CdSb2Si in I-42d, No. 122
functional: r2SCAN
volume: 30 Å³ per atom

AlCu4 in Cmmm, No. 65
functional: r²SCAN+D4+SOC
volume: 13 Å³ per atom

HfS2Se2Te2Zr2 in Cm, No. 8, -1.2% isotropic strain within the (001) plane
functional: r²SCAN+D3(BJ)
volume: 26 Å³ per atom

Ir2MoZn in P4/mmm, No. 123
functional: HSE06
volume: 14 Å³ per atom

Br4Cs2F2Se in I4/mmm, No. 139
functional: r2SCAN
volume: 33 Å³ per atom

HfK2PbTe4 in P2/m, No. 10
functional: TPSSh
volume: 35 Å³ per atom

AsCuSbSn in R3m, No. 160
functional: PBEsol
volume: 26 Å³ per atom

ordered Pb2AsCl0.5Br0.5 in P2/m, No. 10
functional: SevenNet-l3i5 (machine-learned potential)
volume: 30 Å³ per atom

BrCa3Cl2Sb in P4/mmm, No. 123
functional: r2SCAN
volume: 31 Å³ per atom

H4K2Mg in I4/mmm, No. 139
functional: WC
volume: 15 Å³ per atom
experimental value: volume = 15.82 Å³/atom (diffraction)

MnTa3 in P4/mmm, No. 123
functional: PET-OMat-S (machine-learned potential)
volume: 16 Å³ per atom

C3Ta2Zr in P4/nmm, No. 129
functional: HSE06
volume: 12 Å³ per atom

C4NbZr3 in Cmmm, No. 65
functional: PBEsol
volume: 12 Å³ per atom

ordered In0.25Al0.75P0.5Sb0.5 in R3m, No. 160, +0.5% isotropic strain within the (0001) plane
functional: HSE06
volume: 26 Å³ per atom

ordered Mg0.375Cd0.625S0.625Te0.375 in P3m1, No. 156
functional: r2SCAN
volume: 28 Å³ per atom

BrCN in Pmmn, No. 59, external pressure of 8 GPa
functional: LDA
volume: 14 Å³ per atom

NbVRu in I4mm
functional: PET-MAD-S 1.6 (machine-learned potential)
volume: 15 Å³ per atom

GeO4Ti in Pmc21, No. 26
functional: PET-OMAD-S (machine-learned potential)
volume: 14 Å³ per atom

AuClRb2 in Cmcm, No. 63, uniaxial [010] strain of -2.4%
functional: TM
volume: 35 Å³ per atom

Ir3Mn in P4/mmm, No. 123
functional: r2SCAN
remark: not the ground state
volume: 14 Å³ per atom

Cu2Hf in P6/mmm, No. 191
functional: r²SCAN+SOC
volume: 15 Å³ per atom

CdGeK2S4 in I-4, No. 82
functional: SCAN+rVV10
volume: 26 Å³ per atom

CoCu5 in P4/mmm, No. 123
functional: r2SCAN
volume: 11 Å³ per atom

AgScSe3Sr in Cmcm, No. 63
functional: r2SCAN
volume: 24 Å³ per atom

CsRbS in R-3m, No. 166
functional: PBEsol
volume: 40 Å³ per atom

BaAg2P4 in Fddd
functional: PBEsol
volume: 22 Å³ per atom

Ge2PbSi2 in R3m, No. 160
functional: r²SCAN+rVV10
volume: 25 Å³ per atom

Ba3Br5SbSr in Imm2, No. 44
functional: PBEsol
remark: doubtful: two programs disagree under PBEsol
volume: 39 Å³ per atom

Co5Pt in Cmmm, No. 65
functional: PET-OMat-S (machine-learned potential)
volume: 12 Å³ per atom

MnTi2V3 in R-3m, No. 166
functional: MACE-MPA-0 (machine-learned potential)
volume: 14 Å³ per atom

L21 GaNi2Ti
functional: SevenNet-l3i5 (machine-learned potential)
volume: 13 Å³ per atom
experimental value: volume = 12.71 Å³/atom (diffraction)

RuAl7 in P4/mmm
functional: BEEF-vdW
volume: 15 Å³ per atom